TiSiPo (P4/nmm) / r2SCAN+rVV10 / atomic volume 22 A^3/atom
Cu2Lu2Se3S (P2_1/m) / r2SCAN+D4 / atomic volume 21 A^3/atom
AgPdH2 (R-3m) / r²SCAN / atomic volume 10 A^3/atom
silver tetraiodobismuthate (Imma) / r2SCAN+rVV10 / atomic volume 38 A^3/atom
KGe5As5P2 (Pmc2_1) / r2SCAN+rVV10 / atomic volume 28 A^3/atom
dithorium oxide phosphate (Cmce) / r²SCAN / atomic volume 17 A^3/atom
SrPd2Tl2 (I4/mmm) / PBEsol / atomic volume 25 A^3/atom
TaRbS3 (P6_3mc) / r2SCAN+rVV10 / atomic volume 26 A^3/atom
V2LiNaO6 (C2/c) / r2SCAN+rVV10 / atomic volume 12 A^3/atom; vs expt.: volume 13.27 Å³/atom (diffraction)
WTaAs4 (Cm) / rev-vdW-DF2 / atomic volume 18 A^3/atom
SrCaPd2H4 (P4/mmm) / r²SCAN / atomic volume 13 A^3/atom
CuBO2 delafossite / HSE06 / atomic volume 7 A^3/atom
ordered Mg0.75Cd0.25 (I4/mmm) / r²SCAN / atomic volume 22 A^3/atom
CsYS2 (P63/mmc) / r²SCAN / atomic volume 29 A^3/atom
Nb2PdSe6 (C2/m) / r2SCAN+rVV10 / atomic volume 22 A^3/atom
CaZr(BO3)2 (R-3c) / r2SCAN+rVV10 / atomic volume 11 A^3/atom